Calculated properties

Calculations on the (100) surface of Pb4CdS3Se2 in I4mm (8.4 Å film) with HSE06 hybrid DFT yield an ionization potential of 5.08 eV.
Calculations on the MnNbAs (10-10) surface in P-62m (11.1 Å thick film) with HSE06 hybrid DFT (remark: not the ground state) yield a density of states within about 0.2 eV of the Fermi level of 0.380 states/eV per atom, a spin polarisation near the Fermi level of -0.41 % and a largest spin moment on one atom of 3.975 μB.
Calculations on a Ga_Sn center (8-fold site) in Sn4Hf5 in P63/mcm (1 of 16 replaced) with PET-MAD-S 1.6 (machine-learned potential) yield a substitution energy of -0.80 eV.
Calculations on the ZnMg2N2 (100) surface in I4/mmm (9.4 Å thick film) with HISS yield a work function of 3.51 eV.
Calculations on a Sb_Sn center (site 1 of 2) in SnSiGe2 in Pmc21 (1 of 8 replaced) with r2SCAN meta-GGA (remark: doubtful) yield a substitution energy of 0.57 eV.
Calculations on a Cu_Ir center (next to 6 Ir and 6 Ta) in Ir5Ta4 in I4/mmm (1 of 15 replaced) with r²SCAN+rVV10 yield a substitution energy of 1.72 eV.
Calculations on CdNaAs in Pnma with PET-MAD-S 1.6 (machine-learned potential) yield a volume of 22.6 Å³/atom. Experimentally, it has a volume of 22.71 Å³/atom (diffraction).
With rev-vdW-DF2, we obtain for a sheet of CoTeI in P21/m (1L) a theoretical smallest direct gap of 0.803 eV.
Calculations on In2Au3Pt in C2/m with DFT-LDA yield a theoretical band gap of 0.00 eV.
Calculations on AlCo3Sc2 in P63/mmc with HSE06 hybrid DFT yield a theoretical band gap of 0.00 eV.
Calculations on the (100) surface of Cs2TiClBr5 in I4mm (11.2 Å film) with DFT (PBEsol) yield a surface energy of 0.09 J/m2.
Calculations on a neutral Ti_Pd center in Pd3Pt3Ti2 in P63/mmc (supercell size: 48 atoms) with DFT (PBEsol) yield a density of states within about 0.4 eV of the Fermi level of 0.489 states/eV per atom.
With DFT (PBEsol), we obtain for a neutral Br vacancy (next to 3 Ge) in a sheet of PbGe2Br6 (27-atom cell) (remark: doubtful) a net spin moment of the cell of 0.500 μB and a largest spin moment on one atom of 0.114 μB.
With r²SCAN+rVV10, we obtain for the Ni4TiP2 (001) surface in P42/mnm (3.5 Å thick film) a work function of 4.83 eV.
With r²SCAN+rVV10+SOC, we obtain for a neutral C_i center in ZnAuNb4C2 in P-6m2 (32-site supercell, all Δμ = 0 relative to the elemental phases) (remark: doubtful: it includes the strain energy of another functional's geometry) a formation energy of 1.02 eV.
With DFT-LDA, we obtain for Mn3NbTiHf in I4/mmm (remark: doubtful: it includes the strain energy of another functional's geometry) an energy of mixing from Ti2NbMn3 and Hf2NbMn3 in the P4/mmm structure of 48.87 meV/atom.
Calculations on a neutral Va_As center in a sheet of SiAsS (supercell size: 36 atoms) with r2SCAN meta-GGA yield an electron affinity of 4.79 eV.
Calculations on a neutral Va_C center (site 3 of 3) in WVNb2C3 in R3m (supercell size: 28 atoms) with r²SCAN+SOC yield a density of states within about 0.4 eV of the Fermi level of 0.565 states/eV per atom.
Calculations on a Mn_Ru center (site 6 of 6) in Co3IrRu3 in P3m1 (doped with 5.56% manganese) with DFT (PBEsol) yield a lattice constant a of 2.635 Å, a lattice constant c of 28.59 Å, a mean distance from the doped site to its 12 nearest neighbours of 2.576 Å and a change in volume per atom of -0.593 %.
With HISS, we obtain for the TiSrF6 (001) surface in Fm-3m (12.8 Å thick film) a theoretical band gap of 7.89 eV.
With GAM, we obtain for a Ca_In center in NaCl-type InP (1 of 16 replaced) a density of states within about 0.4 eV of the Fermi level of 0.526 states/eV per atom.
Calculations on Li substituting for Pd in L12 PdCu3 in Pm-3m (1 in 8) with HSE06 hybrid DFT (remark: doubtful: it includes the strain energy of another functional's geometry) yield a substitution energy of 0.38 eV.
Calculations on the CuBaSF (100) surface in P4/nmm (12.1 Å thick film) with HSE06 hybrid DFT yield a mean distance to the nearest neighbour of 2.429 Å, a distance between the film's outermost nuclei of 10.93 Å and a shortest distance between two atoms of 2.246 Å.
With N12-SX, we obtain for MgZnTe2 in Pnma a theoretical smallest direct gap of 2.650 eV.